Calculated properties

Calculations on W₂Nb₄C₅Si [P3m1] with optB88-vdW (remark: doubtful: it includes the strain energy of another functional's geometry) yield a formation energy of -0.24 eV/atom.
Calculations on LiBa2AgP2 [P-6m2] with PET-OMAD-S+D3(BJ) (machine-learned potential) yield a volume of 23.7 Å³/atom.
Calculations on delafossite copper indium oxide [R3̄m] (sheared by +3.6% between the [0001] and [11̄00] axes) with SOGGA yield an E_strain of 0.900 meV/atom and a shear stress component of 0.581 GPa.
With DFT-r2SCAN, we obtain for ordered In₀.₅Ga₀.₅ [P6̄m2] an in-plane ρ_0 × λ (⊥ c) of 7.092 10⁻¹⁶ Ω m² and a ρλ figure of merit for c-axis transport of 6.033 10⁻¹⁶ Ω m².
Calculations on iron monoaluminide [Imma] (at a pressure of 4 GPa) with DFT (LDA) (remark: doubtful: the cells may differ in a second way, such as a distortion that only some of them made, so their differences needn't come from the stated change) yield a net spin moment of 0.91 μB/atom.
With HSE06+D3(BJ), we obtain for HfSTe [P3m1] a formation energy of -1.41 eV/atom.
Calculations on ordered In₀.₅Al₀.₅P [I4̄2d] with DFT-r2SCAN yield a cell length a of 5.691 angstrom, a lattice constant c of 11.33 angstrom, a crystallographic density D_x of 3.689 g/cc, a nearest-neighbor distance averaged over all atoms of 2.419 angstrom and a mean bond length at the In site for 4-fold coordination of 2.553 angstrom.
With DFT-r2SCAN, we obtain for molybdenum copper carbide (Mo₂CuC) [P6₃/mmc] (fixed Nb₂CuC cell) a DOS near E_F (about ±0.2 eV) of 0.545 states/eV per atom.
Calculations on hexagonal MnCoGe [P6₃/mmc] (+2.4% (101̄0) biaxial strain) with DFT-HSE06 yield a DOS near E_F (about ±0.2 eV) of 0.364 states/eV per atom, a spin polarization around the Fermi energy of -22.42 %, a maximum spin magnetic moment on a single atom of 4.020 μB, an E_strain of 9.711 meV/atom and an average in-plane normal stress (+ tensile, − compressive) of 4.675 GPa. In the lab, MnCoGe (hexagonal Ni2In-type, P63/mmc) shows an ordered moment of 2.4 μB (for Mn, NMR).
Calculations on ordered BeCdSe₀.₅Te₁.₅ [Amm2] with DFT-HSE06 yield a theoretical E_g^dir of 1.881 eV.
Calculations on TiAs₂O₆H₂ [P3̄] with rVV10 yield a single-crystal elastic constant C13 of 23.61 GPa, a single-crystal elastic constant C33 of 43.75 GPa, a single-crystal elastic constant C44 of 32.09 GPa and a ν (Hill average) of 0.167.
With PET-OMAD-S (machine-learned potential), we obtain for scandium lead germanide (Sc₄Pb₃Ge) [Cm] a B_0 of 70 GPa.
Calculations on cesium zinc silver selenide (CsZnAgSe₂) [Cmme] with DFT (LDA) yield a B_0 of 27 GPa.
With SCAN, we obtain for Ag3Al [P63/mmc] (remark: doubtful: it includes the strain energy of another functional's geometry) a formation energy of -0.09 eV/atom.
Calculations on intermetallic ZrTaAl₄ [F4̄3m] with SCAN yield a volume of 16.4 Å³/atom.
Calculations on K2NiF4-type dicalcium silicate with DFT-r2SCAN yield a cell length a of 3.566 angstrom, a lattice constant c of 11.64 angstrom, a crystallographic density D_x of 3.864 g/cc, a nearest-neighbor distance averaged over all atoms of 1.941 angstrom, a d_min(Si–first shell) of 1.783 angstrom and a longest Si bond length in the first coordination shell of 1.808 angstrom. In the lab, it shows a = 3.564, c = 11.66 Å (K2NiF4 type, synthesized at 22-26 GPa, powder X-ray diffraction). In the lab, Ca2SiO4 (belite) shows a density of 3.28 g/cm³.
Calculations on MgYScIn [F-43m] with DFT-r2SCAN yield a DOS near E_F (about ±0.2 eV) of 0.713 states/eV per atom, an average electron speed at the Fermi level of 2.986 10⁵ m/s, a Drude plasma energy ħω_p averaged over directions of 2.828 eV and a mean ρ_0 × λ over crystal directions of 20.83 10⁻¹⁶ Ω m².
Calculations on ordered Sn₀.₆Si₀.₃Ge₀.₁ [R3m] (at a pressure of 6 GPa) with PET-OMAD-S (machine-learned potential) (remark: without LO-TO splitting) yield a highest phonon wavenumber at q = 0 (without LO–TO splitting) of 392 cm⁻¹.
With DFT-HSE06, we obtain for strontium dialuminate [C2/c] (-1% axial strain in the [010] direction) a theoretical E_g^dir of 5.609 eV. Measurements on SrAl4O7 (C2/c) find an optical gap of 5.11 eV (powder, doped with 15% Dy3+, combustion synthesis, UV absorption).
With PET-MAD-S 1.6 (machine-learned potential), we obtain for ScB₂C₂ [I4/mcm] a B_0 of 178 GPa.
Calculations on fluorite-type PtSn₂ (-2.4% (110) biaxial strain) with DFT-HSE06 (remark: without LO-TO splitting) yield a highest phonon wavenumber at q = 0 (without LO–TO splitting) of 161 cm⁻¹.
Calculations on ordered LiBr₀.₂₅Cl₀.₇₅ [Amm2] with DFT-PBEsol yield a crystallographic density D_x of 2.013 g/cc, a nearest-neighbor distance averaged over all atoms of 2.367 angstrom, a cell length a of 3.992 angstrom, a lattice constant b of 9.279 angstrom, a lattice constant c of 9.533 angstrom and an average distance from the Li site to its 4 nearest neighbors of 2.398 angstrom.
Calculations on intermetallic SrMgScPt₂ [F222] with DFT-HSE06 yield a theoretical energy gap of 0.00 eV.
With TM, we obtain for lanthanum rhodium nickel boride (LaRh₂NiB) [P4/mmm] a theoretical energy gap of 0.00 eV.